Simulation summary

| Crystal | Symmetry | Case | Method | Remark | Highest zone-center phonon [cm-1] | experiment |
|---|---|---|---|---|---|---|
| Ba3SrAg4S6 | Cm, #8 | - | PET-OMAD-S (machine-learned potential) | without LO-TO splitting | 265 | - |
| Ru4GeSi | P4/mmm, #123 | - | MACE-MPA-0 (machine-learned potential) | without LO-TO splitting | 362 | - |
| InBSb2 | P-4m2 | -1% uniaxial strain along [100] | DFT-PBEsol | without LO-TO splitting | 495 | - |
| PbTe | P63/mmc | -1.6% uniaxial strain along [11-20] | DFT (LDA) | without LO-TO splitting | 112 | unstrained PbTe (Fm-3m): highest zone-centre phonon 31.7 cm⁻¹ (a transverse optical mode, at 300 K) |
| In2PAs | P3m1 | - | DFT-PBEsol | without LO-TO splitting | 320 | - |
| W3Mn | Cmmm, #65 | - | SevenNet-l3i5 (machine-learned potential) | doubtful: it relaxed to a cell whose proportions differ from the given one's by over 8%; without LO-TO splitting | 233 | - |
| Ga5N2As2Sb | R3m, #160 | - | DFT-PBEsol | doubtful: differences from other cells or methods may come from unequal k-meshes, smearings or other settings; without LO-TO splitting | 594 | - |
| Cu2CdSnS2Te2 | Fmm2, #42 | under 0.5 GPa pressure | PET-OMat-S (machine-learned potential) | without LO-TO splitting | 276 | - |